At the r2SCAN level, ordered Zr0.5Ti0.5O2 (space group P2/c, No. 13) shows a B_0 of 203 GPa. In the lab, Zr0.5Ti0.5O2 (columbite-type (alpha-PbO2), disordered cations, Pbcn) shows a bulk modulus of 144 GPa (ceramic, 300 K, high-pressure x-ray diffraction).
According to r2SCAN, Mg5HfO10B2 (space group P2/m, No. 10) has a B_0 of 147 GPa.
According to r2SCAN, SnTi2Hf3B8 (space group P-6m2, No. 187) has a B_0 of 213 GPa.
At the r2SCAN level, YCoN (space group P42/mmc) shows a B_0 of 153 GPa.
According to r2SCAN+U, K3NiO4 (space group Fmm2) has a B_0 of 35 GPa.
According to r2SCAN+rVV10, SrK2Te (space group I4/mmm, No. 139) has a B_0 of 7 GPa.
At the r2SCAN level, CoSc (space group Pm-3m, No. 221) shows a B_0 of 101 GPa.
According to r2SCAN+U+rVV10, MoZrO2F6 (space group Amm2, No. 38) has a B_0 of 46 GPa.
At the r2SCAN+U level, Li2AgCu3O6 (space group C2/m) shows a B_0 of 81 GPa.
At the r2SCAN level, Nb9PS8 (space group P-6m2) shows a B_0 of 189 GPa.
At the r2SCAN level, AlLiSi7As2 (space group C2/m, No. 12) shows a B_0 of 66 GPa.
At the r2SCAN level, Tc6Nb11H (space group I-4m2, No. 119) shows a B_0 of 227 GPa.
According to r2SCAN, ordered Hf0.75Ti0.25N (space group R-3m, No. 166) has a B_0 of 277 GPa.
At the r2SCAN+rVV10 level, YCa2AsSe2 (space group Immm, No. 71) shows a B_0 of 60 GPa.
At the PBEsol level, LaZn2Ga2 (space group I4/mmm) shows a B_0 of 83 GPa.
According to r2SCAN, LiHoMgWN4 (space group Pc) has a B_0 of 93 GPa.
According to r2SCAN+U+rVV10, WOF6 (space group Cm, No. 8) has a B_0 of 11 GPa.
At the r2SCAN+rVV10 level, ZnBaSb2 (space group I4/mmm, No. 139) shows a B_0 of 44 GPa.
At the r2SCAN level, Ni2Be2P (space group P-3m1) shows a B_0 of 167 GPa.
At the r2SCAN level, Be4B6O12S (space group P63mc, No. 186) shows a B_0 of 184 GPa.
At the r2SCAN level, AlZnCs2As2I (space group I-4m2, No. 119) shows a B_0 of 27 GPa.
According to r2SCAN, Li3GeSb3Te7 (space group P3m1, No. 156) has a B_0 of 26 GPa.
At the PBEsol level, BeOs2Ti (space group Fm-3m, No. 225) shows a B_0 of 260 GPa.
At the r2SCAN+rVV10 level, β′-ZnCu shows a B_0 of 142 GPa. Measurements on it find a bulk modulus of 116.2 GPa (298 K, adiabatic).
According to r2SCAN, NiScH6 (space group R-3m, No. 166) has a B_0 of 87 GPa.
At the r2SCAN level, Lu3Ga2Al3O12 (space group Ia-3d) shows a B_0 of 190 GPa.
According to r2SCAN, Rh2Co3Fe3 (space group P4/mmm, No. 123) has a B_0 of 205 GPa.
At the r2SCAN level, MoWCuO7 (space group C2, No. 5) shows a B_0 of 93 GPa.
According to r2SCAN, Sc2LiO3 (space group Immm, No. 71) has a B_0 of 160 GPa.
At the r2SCAN level, WNbTi2C4 (space group Cmmm, No. 65) shows a B_0 of 312 GPa.
At the r2SCAN+rVV10 level, Pb2CsF6 (space group Fm-3m, No. 225) shows a B_0 of 57 GPa.
According to r2SCAN, RuReSc2 (space group Fm-3m, No. 225) has a B_0 of 153 GPa.